Task: estimate the DFT-LDA result for monoclinic Ag2Ga2GeO6 (C2/m).
Answer: volume 12.3 Å³/atom

Task: estimate the MACE-MPA-0+D3(BJ) (machine-learned potential) result for tetragonal BaCaLaNbO6 (I-4).
Answer: volume 15.3 Å³/atom

Q: What does PET-OMAD-S (machine-learned potential) give for trigonal TlCdBiCl6 (P312)?
A: The volume is 31.3 Å³/atom.

Q: What does PBEsol+D3 give for tetragonal GaAl2P2Sb (I-4m2) (P = 1 GPa)?
A: The volume is 22.5 Å³/atom.

Q: What does GGA-PBEsol give for cubic NbCo4Ag (F-43m)?
A: The volume is 12.2 Å³/atom.

Q: What does GGA-PBEsol give for tetragonal Cu2FeI4 (I-42m)?
A: The volume is 29.5 Å³/atom.

Task: estimate the GGA-PBEsol result for cubic Ca8CoPt (Fm-3m).
Answer: volume 33.5 Å³/atom

Task: estimate the r2SCAN meta-GGA result for CsGaAsH (P3m1).
Answer: volume 24.6 Å³/atom

Task: estimate the r2SCAN+SOC result for orthorhombic Hg2Cd3S2Te3 (Imm2).
Answer: volume 31.0 Å³/atom

Task: estimate the PET-OMat-S (machine-learned potential) result for monoclinic NbTiCN (P2/m).
Answer: volume 10.6 Å³/atom

Task: estimate the MACE-MPA-0 (machine-learned potential) result for trigonal Si5C (P3m1) (P = 2 GPa).
Answer: volume 16.7 Å³/atom

Q: What does r2SCAN meta-GGA give for HfRu2B2 (I4/mmm) (at 4 GPa)?
A: The volume is 11.8 Å³/atom.

Task: estimate the r2SCAN+SOC result for tetragonal Zr2Au3 (P4/nmm).
Answer: volume 19.1 Å³/atom

Task: estimate the PET-OMat-S (machine-learned potential) result for trigonal ordered Sn0.25Ge0.625Si0.125 (P3m1) (ε_[0001] = -1.5%, uniaxial).
Answer: volume 26.3 Å³/atom

Q: What does GGA-PBEsol give for CuSe2 (P63/mmc)?
A: The volume is 20.1 Å³/atom.
When CuSe2 (Pnnm) is measured, the volume is 19.43 Å³/atom (diffraction).

Task: estimate the AM05 result for tetragonal PdAgZn (I4mm).
Answer: volume 14.8 Å³/atom

Q: What does GFN1-xTB (tight binding) give for hexagonal CSi3 (P-6m2) ((0001) in-plane biaxial strain of +1.5%)?
A: The volume is 16.7 Å³/atom.

Q: What does GGA-PBEsol give for orthorhombic MoAs2 (Cmc2_1)?
A: The volume is 16.7 Å³/atom.
Measurements on MoAs2 (C2) find a volume of 16.77 Å³/atom (diffraction).

Task: estimate the HSE06 hybrid DFT result for hexagonal FeNiAs (P-62m) (remark: not the ground state).
Answer: volume 13.6 Å³/atom

Q: What does r2SCAN+SOC give for antiperovskite La3InO?
A: The volume is 26.3 Å³/atom.

Q: What does GGA-PBEsol give for monoclinic KRb2Sc3Te6 (Cm)?
A: The volume is 32.5 Å³/atom.

Q: What does DFT-LDA give for hexagonal PtCdAg2 (P-6m2)?
A: The volume is 16.2 Å³/atom.

Q: What does PET-OMAD-S (machine-learned potential) give for monoclinic AlBP2 (Cm)?
A: The volume is 15.7 Å³/atom.

Task: estimate the HSE06 hybrid DFT result for MoCo (P4/mmm) (-2% biaxial strain in the (001) plane).
Answer: volume 12.1 Å³/atom